| formula | space group | system | functional | remark | result | experiment |
|---|---|---|---|---|---|---|
| monoclinic ZnPd2Pt5 | C2/m, No. 12 | neutral V_Pd center, 32-atom cell, from the pure elements | hybrid DFT (HSE06) | doubtful: it includes the strain energy of another functional's geometry | E_f 1.51 eV | - |
| orthorhombic NiMg3O4 | Cmmm, No. 65 | - | hybrid DFT (HSE06) | - | arithmetic mean of the Voigt and Reuss shear moduli 127.1 GPa; isotropic Young's modulus in the Voigt–Reuss–Hill (VRH) scheme 308.0 GPa; largest atomic spin magnetic moment 1.732 Bohr magnetons; VRH Poisson's ratio 0.211; polycrystalline P-wave velocity 8.876 km/s; polycrystalline shear wave velocity 5.370 km/s | - |
| Mg2CdZnO4 | P4/mmm | neutral Zn vacancy, 32-atom cell, from the pure elements | DFT (LDA) | doubtful: it includes the strain energy of another functional's geometry | E_f 3.44 eV | - |
| (110) tetragonal ZnAg3Y4 surface | P4/mmm, No. 123 | 12.6 Å film | hybrid DFT (HSE06) | - | WF 3.35 eV | - |
| cubic SnNi2Zr | Fm-3m, No. 225 | - | DFT (LDA) | - | D(E) averaged from about 0.2 eV below to about 0.2 eV above EF 0.582 states/eV per atom; average vF 3.705 10⁵ m/s | - |
| Sc2C | P-3m1 | Mg substituting for Sc, 1 in 18 | hybrid DFT (HSE06) | - | D(E) averaged from about 0.4 eV below to about 0.4 eV above EF 0.489 states/eV per atom | - |
| (110) triclinic CrSr2BaF8 surface | P-1, No. 2 | 3.5 Å film | DFT (r2SCAN) | - | ionization potential 5.11 eV | - |
| BaCa2Sn | Cmcm | (001) surface, 4.5 Å film | hybrid DFT (HSE06) | - | WF 2.35 eV | - |
| Li3SbNi2O6 | C2/m | neutral Li-on-Ni antisite, 36-atom cell | r2SCAN0 | doubtful | computed max. energy gap near EF 2.781 eV | - |
| (010) monoclinic HgPb5Te6 surface | C2/m, No. 12 | 20.3 Å film | hybrid DFT (HSE06) | - | ionization potential 4.83 eV | - |
| monoclinic Sn2Zn2PSb3 | C2, No. 5 | Ga_Zn center, 1 in 8 | DFT (r2SCAN) | doubtful | substitution energy 0.41 eV | - |
| ZnHg2In3P3S3 | Cm | - | DFT-PBEsol | doubtful: the gap is so narrow that the bands may be inverted | electron band mass 0.05 m₀ | - |
| (010) orthorhombic Ni2Y3Si2 surface | Immm, No. 71 | 10.1 Å film | MACE-MPA-0 (machine-learned potential) | - | γ_surf 1.43 J/m^2 | - |
| (100) tetragonal Mo4Nb surface | I4/m, No. 87 | 3.5 Å film | hybrid DFT (HSE06) | doubtful: it includes the strain energy of another functional's geometry | γ_surf 3.15 J/m^2 | - |
| (100) tetragonal IrSrBN surface | P4/nmm, No. 129 | 5.6 Å film | MACE-MPA-0 (machine-learned potential) | - | γ_surf 1.54 J/m^2 | - |
| Ta3Ni4 | I4/mmm | (100) surface, 6.3 Å film | DFT (r2SCAN) | - | γ_surf 3.12 J/m^2 | - |
| rhombohedral BiRhS2 | R-3m, No. 166 | neutral S_Rh center, 28-atom cell | N12 | - | D(E) averaged from about 0.4 eV below to about 0.4 eV above EF 0.302 states/eV per atom | - |
| tetragonal BiCu2La3O8 | P4mm, No. 99 | - | r2SCAN+rVV10 | doubtful: the average over energy may be far from the value at the Fermi level itself, and can even change the other way | D(E) averaged from about 0.4 eV below to about 0.4 eV above EF 0.171 states/eV per atom | - |
| cubic La4O | Pm-3m, No. 221 | - | SevenNet-l3i5 (machine-learned potential) | - | arithmetic mean of the Voigt and Reuss shear moduli 11.50 GPa; isotropic Young's modulus in the Voigt–Reuss–Hill (VRH) scheme 32.12 GPa; C11 70.73 GPa; C12 42.00 GPa; C44 9.91 GPa; VRH Poisson's ratio 0.396 | - |
| alpha-V2O5 | Pmmn, No. 59 | Fe_V center, 1 in 8 | DFT (r2SCAN) | - | computed max. energy gap near EF 1.481 eV; computed occupied-unoccupied gap 1.481 eV | undoped V2O5 (Pmmn): optical gap = 2.31 eV (powder, diffuse reflectance) |
| trigonal MoW3S5Te3 | P3m1, No. 156 | Nb_W center (site 1 of 3), 1 in 9 | optB88-vdW | doubtful: it includes the strain energy of another functional's geometry | substitution energy -1.23 eV | - |
| monoclinic Zn6STe5 | Pm, No. 6 | Al_Zn center (site 5 of 6), 1 in 12 | hybrid DFT (HSE06) | doubtful: it includes the strain energy of another functional's geometry | substitution energy 1.43 eV | - |
| ZrCd | P4/nmm | (110) surface, 6.5 Å film | hybrid DFT (HSE06) | - | computed band-gap energy 0.00 eV | - |
| A15 AuTa3 | - | Co_Au center, 1 in 8 | hybrid DFT (HSE06) | - | substitution energy 0.60 eV | - |